{"formula": "MgZrN2", "sg": "R-3m", "case": "(11-20) surface, 6.4 Å film", "xc": "DFT-HSE06", "EA [eV]": 1.97}
{"formula": "Hf2 O5 S1 Sn1", "case": "2D sheet", "xc": "HSE06@PBE", "remark": "doubtful", "EA [eV]": 3.93}
{"formula": "Hf1 Se6 Sn2", "sg": "C2/m", "case": "2D sheet, 2-layer", "xc": "PBE+D3(BJ)", "EA [eV]": 5.54}
{"formula": "Se1 Te1 W1", "sg": "P3̄m1", "case": "2D sheet, 2-layer", "xc": "PBE+D3(BJ)", "EA [eV]": 3.29}
{"formula": "Hf1 Se6 Ti1 Zr1", "sg": "R3", "case": "2D sheet, layer count 1", "xc": "RPBE", "EA [eV]": 5.12}
{"formula": "MgCdHg2Br8", "case": "sheet", "xc": "DFT-PBE", "EA [eV]": 4.93}
{"formula": "SiO2", "sg": "I-4", "case": "(110) surface, 12.5 Å film", "xc": "PBE+D3(BJ)", "EA [eV]": 4.42, "experiment": "SiO2 (amorphous): electron affinity 0.9 eV (298 K)"}
{"formula": "InAlO3", "sg": "C2/m", "case": "(100) surface, 19.2 Å film", "xc": "DFT-PBE", "EA [eV]": 4.22}
{"formula": "periclase (MgO)", "case": "(001) facet, 6.3 Å thin film", "xc": "PBE0@PBE", "EA [eV]": 1.12, "experiment": "MgO (Fm-3m): electron affinity 0.85 eV"}
{"formula": "Al1 As3 In2", "sg": "Imm2", "case": "(100) facet, 8.4 Å thin film", "xc": "DFT (LDA)", "EA [eV]": 4.03}
{"formula": "Ge1 N2 O1 Si1", "sg": "Cc", "case": "(010) facet, 5.7 Å thin film", "xc": "DFT-PBEsol", "EA [eV]": 4.46}
{"formula": "alpha-GeSe", "sg": "Pnma", "case": "2D sheet, 2-layer", "xc": "rev-vdW-DF2", "EA [eV]": 3.73, "experiment": "GeSe (Pnma): electron affinity 4.27 eV (ionisation energy less the band gap)"}
{"formula": "Ga1 Se1", "sg": "P6̄m2", "case": "2D sheet, 4-layer", "xc": "DFT-r2SCAN", "EA [eV]": 3.90, "experiment": "Ga1 Se1 (phase not stated): electron affinity 3.35 eV"}
{"formula": "In1 Sb1", "case": "thin (110)-oriented layer, approx. thickness 9 Å, As instead of the outermost Sb", "xc": "DFT-PBE", "EA [eV]": 3.98}
{"formula": "zinc-blende AlN", "case": "(110) facet, 4.7 Å thin film", "xc": "DFT-r2SCAN", "EA [eV]": 3.24, "experiment": "AlN (P63mc): electron affinity 1.9 eV"}
{"formula": "Sb1 Sc1 Se1 Te2", "case": "2D sheet", "xc": "DFT-PBEsol", "remark": "doubtful", "EA [eV]": 4.03}
{"formula": "Mg5 O6 Zn1", "sg": "C2/m", "case": "(100) facet, 12.7 Å thin film", "xc": "DFT-PBEsol", "EA [eV]": 1.88}
{"formula": "Mg2 O3 Zn1", "sg": "Immm", "case": "(010) facet, 4.3 Å thin film", "xc": "PBE0@PBE", "EA [eV]": 2.19}
{"formula": "Al1 Ga1 P1 Sb1", "sg": "P3m1", "case": "(112̄0) facet, 8.3 Å thin film", "xc": "DFT-r2SCAN", "EA [eV]": 3.84}
{"formula": "chromatite (CaCrO₄)", "case": "(110) facet, 10.4 Å thin film", "xc": "B3LYP", "remark": "doubtful", "EA [eV]": 4.87}
{"formula": "Mo4TeSeS6", "case": "sheet", "xc": "DFT-PBEsol", "remark": "doubtful", "EA [eV]": 3.77}
{"formula": "Hg1 Se1 Te1 Zn1", "sg": "R3m", "case": "(112̄0) facet, 8.6 Å thin film", "xc": "DFT-r2SCAN", "EA [eV]": 4.31}
{"formula": "As1 In2 P1", "sg": "R3m", "case": "(112̄0) facet, 6.4 Å thin film", "xc": "PBE+D3(BJ)", "EA [eV]": 4.28}
{"formula": "Ge2 Si1 Sn1", "sg": "R3m", "case": "(112̄0) facet, hydrogen-terminated film, 6.2 Å thick", "xc": "PBE+D3", "EA [eV]": 3.38}
{"formula": "Ba1 Cl2", "case": "thin (101̄0)-oriented layer, with a thickness of about 14 Å", "xc": "DFT-PBEsol", "EA [eV]": 2.26}
{"formula": "Ga2 Se1 Te1", "sg": "P3m1", "case": "2D sheet, 2-layer", "xc": "PBEsol+D3(BJ)", "remark": "doubtful", "EA [eV]": 4.31}
{"formula": "MgZn2O3", "sg": "P3m1", "case": "(11-20) surface, 8.2 Å film", "xc": "DFT-PBE", "EA [eV]": 3.96}
{"formula": "Pd1 Pt1 Se2 Te2", "case": "2D sheet", "xc": "DFT-r2SCAN", "remark": "doubtful", "EA [eV]": 3.76}
{"formula": "O4 Ti1 V1", "sg": "I4̄m2", "case": "(100) facet, 7.5 Å thin film", "xc": "DFT-r2SCAN", "EA [eV]": 4.77}
{"formula": "C2 Si1 Zr1", "sg": "P6₃mc", "case": "(101̄0) facet, 11.4 Å thin film", "xc": "DFT-PBEsol", "EA [eV]": 3.01}
{"formula": "O4 Sc1 Ta1", "sg": "Cmmm", "case": "(100) facet, 6.7 Å thin film", "xc": "DFT-PBE", "EA [eV]": 5.59}
{"formula": "Janus SnSSe", "sg": "P3m1", "case": "2D sheet, 3-layer", "xc": "HSE06@PBE", "remark": "doubtful", "EA [eV]": 5.56}